Calculated properties

According to AM05, Al3AsSb2 in P-4m2 has a theoretical minimum direct band gap of 0.797 eV. According to PBE, C4 Mo1 Si3 in Cm (-2% uniaxial strain along [001]) has a volume per atom of 11.1 Å³ per atom. According to MACE-MPA-0 (machine-learned potential), PbBi2SnO6 in R3 (+2% biaxial strain in the (10-10) plane) has a volume per atom of 16.8 Å³ per atom. At the revPBE+D3(BJ) level, InAlS3 in Cm (remark: doubtful: it includes the strain energy of another functional's geometry) shows a formation enthalpy of -0.91 eV/atom. At the PBEsol level, NbZrGe2O8 in P-4m2 (at 6 GPa) shows a volume per atom of 10.2 Å³ per atom. In experiments on unstrained O2 Si1 (amorphous), the band gap is 8.9 eV (approximate). At the PBEsol+D3 level, O2 Si1 in C222$_1$ (-1.5% biaxial strain in the (100) plane) shows a theoretical E$_{gap}$ of 5.77 eV. According to HSE06, Mo1 S2 Te2 W1 in P$\bar{6}$m2 (-0.8% biaxial strain in the (10-10) plane) (remark: doubtful: the step to a band edge, which was taken from another method's bands, may not hold here) has a theoretical E$_{gap}$ of 0.00 eV. At the r2SCAN level, Ga3 P1 Sb2 in Imm2 (on the lattice of Ga3PAs2) shows a theoretical minimum direct band gap of 0.840 eV. At the PET-OMat-S (machine-learned potential) level, NbTi3Si4 in Pmmm (+2.4% biaxial strain in the (001) plane) shows a volume per atom of 15.4 Å³ per atom. In experiments on Ru1 Si1 (phase not stated), the formation enthalpy is -84.5 kJ/mol, or -0.438 eV/atom (298 K). According to PBEsol, Ru1 Si1 in P4/nmm (remark: doubtful: it includes the strain energy of another functional's geometry) has a formation enthalpy of -0.51 eV/atom. At the PBE+D3(BJ) level, Nb1 S3 Te1 W1 in Pm (-0.5% biaxial strain in the (001) plane) shows a lattice parameter a of 5.711 Å, a lattice parameter b of 3.289 Å, a c-axis lattice parameter of 12.33 Å, a D$_{calc}$ of 7.177 g/cm^3, a mean distance to the closest neighbouring atom of 2.471 Å and a shortest Nb–neighbor distance in the first coordination shell of 2.414 Å. At the RPBE level, Nb2 Ru3 in R$\bar{3}$m shows a formation enthalpy of 0.10 eV/atom. In experiments on MoAl3 (Cm), the volume is 15.11 Å³/atom (diffraction). At the r2SCAN level, D022 MoAl$_3$ shows a volume per atom of 14.9 Å³ per atom. Experimentally, unstrained Bi1 Mn1 (low-temperature phase, P63/mmc) has a saturation moment per atom of 1.98 μB. According to AM05, Bi1 Mn1 in P6$_3$/mmc (-1.2% biaxial strain in the (0001) plane) has a net magnetization of 1.69 μB/atom. At the RPBE level, ScAlN2 in R-3m shows a volume per atom of 10.1 Å³ per atom. At the GFN1-xTB (tight binding) level, AlGa4PAs4 in Cm shows a Hill shear modulus of 29.95 GPa, an aggregate Young's modulus Y (VRH) of 76.46 GPa, a Poisson's ratio (Voigt–Reuss–Hill average) of 0.277, a Vickers hardness (empirical model) of 4.522 GPa, a polycrystalline P-wave velocity of 4.612 km/s and a transverse sound velocity v$_t$ of the polycrystalline aggregate of 2.563 km/s.